First-principles data

Task: estimate the MACE-MPA-0 (machine-learned potential) result for monoclinic Pb2Sn2HgS5 [Cm, no. 8] ((010) biaxial strain, ε = +0.75%).
Answer: strain energy 0.671 meV/atom and average of the two in-plane principal stresses (tension taken as positive) 0.535 GPa

Task: estimate the AM05 result for monoclinic FrK2I2Cl [Cm, no. 8].
Answer: effective mass of electrons 0.37 m_e

Task: estimate the HSE06 result for orthorhombic Ta2V3 [Fmmm, no. 69] (8 GPa).
Answer: lowest optical phonon frequency at Γ (imaginary shown as negative) 55.44 1/cm

Task: estimate the r²SCAN result for tetragonal Co2ZrGe2 [I4/mmm, no. 139] ((110) biaxial strain, ε = -1.6%).
Answer: (110) out-of-plane strain 1.180 %

Task: estimate the GGA-PBEsol result for trigonal TaHfMo4 [P-3m1, no. 164] (cell parameters taken from TaNbMo4).
Answer: ab-plane electron-phonon resistivity at 300 K 7.373 uOhm cm, phonon-limited electrical resistivity ρc at 300 K 7.214 uOhm cm, electron-phonon interaction constant lambda 0.335 and electron mean free path at 300 K 10.94 nm

Q: What does PET-MAD-S 1.6 (machine-learned potential) give for FrYTe2 [P63/mmc]?
A: The formation energy per atom is -1.62 eV/atom.

Task: estimate the LDA result for rock-salt GaN.
Answer: VRH Poisson's ratio 0.229, longitudinal wave velocity of the polycrystalline aggregate 7.873 km/s, transverse sound velocity vt of the polycrystalline aggregate 4.667 km/s and Debye temperature derived from elastic moduli 735.3 K
In the lab, GaN (P63mc) shows a Poisson's ratio of 0.18 (single crystal, 298 K), a longitudinal speed of sound of 7.8 km/s (from the single-crystal elastic constants), a transverse speed of sound of 4.444 km/s (single crystal, average of measured single-crystal elastic constants) and a Debye temperature of 608 K.

Q: What does GGA-PBEsol give for Cs3SO4Cl [P-43m]?
A: The effective mass of electrons is 0.47 m_e.

Q: What does r2SCAN+rVV10 give for rhombohedral BeMn3Se4 [R3m, no. 160] (remark: not the ground state)?
A: The magnetic moment per atom is 1.88 μB/atom.

Task: estimate the r²SCAN result for Zn3HgSe2STe [Pm].
Answer: harmonic mean of the directional hole effective masses 0.235 m_e, highest zone-center phonon frequency of the computed cell 261.7 1/cm and excess enthalpy over a mechanical mixture of Pm Hg4Se2STe and Pm Zn4Se2STe 22.13 meV/atom

Q: What does rVV10 give for monoclinic ordered Sn0.875Ge0.125AsSe [P2, no. 3]?
A: The harmonic mean of the directional hole effective masses is 0.552 m_e, the Hill-averaged shear modulus GH is 11.37 GPa, the polycrystalline Young's modulus (Hill) is 29.69 GPa, the highest zone-center phonon frequency of the computed cell is 258.7 1/cm, the excess enthalpy over a mechanical mixture of Pnna GeAsSe and Pnna SnAsSe is 3.266 meV/atom and the VRH Poisson's ratio is 0.305.

Q: What does mBEEF give for cubic Cu6SnSb [Fm-3m, no. 225] (cell parameters taken from Rh6SnSb)?
A: The calculated band gap is 0.00 eV.

Q: What does GGA-PBEsol give for orthorhombic InAl2P3 [Immm, no. 71] (cell parameters taken from GaAl2P3) (remark: without LO-TO splitting)?
A: The highest phonon wavenumber at q = 0 (without LO–TO splitting) is 377 1/cm.

Q: What does GGA-PBEsol give for orthorhombic LaTlOSe2 [Aem2, no. 39] (cell parameters taken from LaInOSe2)?
A: The average nearest-neighbour interatomic distance is 2.512 Å and the average distance from the Tl site to its 6 nearest neighbors is 2.815 Å.

Task: estimate the GGA-PBEsol result for rhombohedral YSc5AlN7 [R3m, no. 160] (-1% [1-100] uniaxial strain) (remark: without LO-TO splitting).
Answer: highest phonon wavenumber at q = 0 (without LO–TO splitting) 666 1/cm

Task: estimate the GGA-PBEsol result for tetragonal Y3Ru2Au [P4/mmm, no. 123] (+3% [100] uniaxial strain).
Answer: mean atomic volume 20.2 Å³/atom

Q: What does MEAM (force field) give for L12 TiCo3 [Pm-3m] (+2.4% biaxial strain in the (110) plane)?
A: The mean atomic volume is 12.1 Å³/atom.
In experiments on unstrained TiCo3 (Pm-3m), the volume is 11.80 Å³/atom (diffraction).

Task: estimate the PET-MAD-S 1.6 (machine-learned potential) result for KRbNaInF6 [F-43m].
Answer: Debye temperature derived from elastic moduli 320.6 K

Q: What does HISS give for rhombohedral Ta2V3Mn [R-3m, no. 166]?
A: The density of electronic states g(E) within roughly 0.2 eV on either side of the Fermi level is 0.253 states/eV per atom.

Task: estimate the GGA-PBEsol result for BaPdSn2 [R-3m].
Answer: density of electronic states g(E) within roughly 0.2 eV on either side of the Fermi level 0.373 states/eV per atom, avg. Fermi velocity vF 6.470 10⁵ m/s, Hill-averaged shear modulus GH 27.24 GPa, polycrystalline Young's modulus (Hill) 70.32 GPa, elastic tensor component C11 113.9 GPa and elastic tensor component C12 44.96 GPa

Task: estimate the r²SCAN result for PtAg3 [Pm-3m] (+1% uniaxial strain along [111]).
Answer: a 4.057 Å, crystal density 12.90 g/cc, average nearest-neighbour interatomic distance 2.856 Å, d_min(Pt–first shell) 2.856 Å, distance from platinum to the furthest atom in its first coordination sphere 2.881 Å and mean transverse normal strain -0.303 %

Task: estimate the BEEF-vdW result for rhombohedral SnBiSe3 [R-3, no. 148] (remark: without LO-TO splitting).
Answer: highest phonon wavenumber at q = 0 (without LO–TO splitting) 224 1/cm

Q: What does PBEsol+DMFT give for bcc V (-0.75% [111] uniaxial strain)?
A: The largest persistent d-electron local moment in the paramagnet is 0.314 μB, the largest unscreened (instantaneous) d-shell local moment is 1.925 μB and the quasiparticle mass renormalization is 1.341.

Q: What does r2SCAN+D3(BJ) give for trigonal NbWSSe3 [P3m1, no. 156]?
A: The mean atomic volume is 20.6 Å³/atom.

Task: estimate the PET-OMat-S (machine-learned potential) result for YScAu2Ge2 [P3m1] (+1.6% biaxial strain in the (0001) plane).
Answer: mean atomic volume 20.5 Å³/atom

Q: What does GFN1-xTB (tight binding) give for rhombohedral ordered Sn0.5Ge2.5C [R3m, no. 160] ((0001) biaxial strain, ε = -0.75%)?
A: The mean atomic volume is 19.2 Å³/atom.

Task: estimate the r2SCAN+rVV10 result for MoNiGa [I4mm].
Answer: formation energy per atom -0.15 eV/atom

Q: What does GGA-PBEsol give for hexagonal SrCuGe [P-6m2, no. 187]?
A: The calculated band gap is 0.00 eV.

Task: estimate the GGA-PBEsol result for cubic Zr2MoAu [Fm-3m, no. 225] ((001) biaxial strain, ε = +1%).
Answer: mean atomic volume 18.7 Å³/atom

Task: estimate the MACE-MPA-0 (machine-learned potential) result for Zn2Ga2O5 [R3m] (-3% biaxial strain in the (10-10) plane) (remark: without LO-TO splitting).
Answer: highest phonon wavenumber at q = 0 (without LO–TO splitting) 630 1/cm

Q: What does r2SCAN+SOC give for tetragonal VAu [P4/nmm, no. 129] (4 GPa)?
A: The density of electronic states g(E) within roughly 0.2 eV on either side of the Fermi level is 0.599 states/eV per atom, the largest atomic spin magnetic moment is 0.792 μB and the maximum on-site orbital magnetic moment (absolute value) is 0.004 μB.

Q: What does GGA-PBEsol give for orthorhombic ordered Mg0.4Cd0.6Se0.4Te0.6 [Imm2, no. 44] (remark: without LO-TO splitting)?
A: The highest phonon wavenumber at q = 0 (without LO–TO splitting) is 288 1/cm.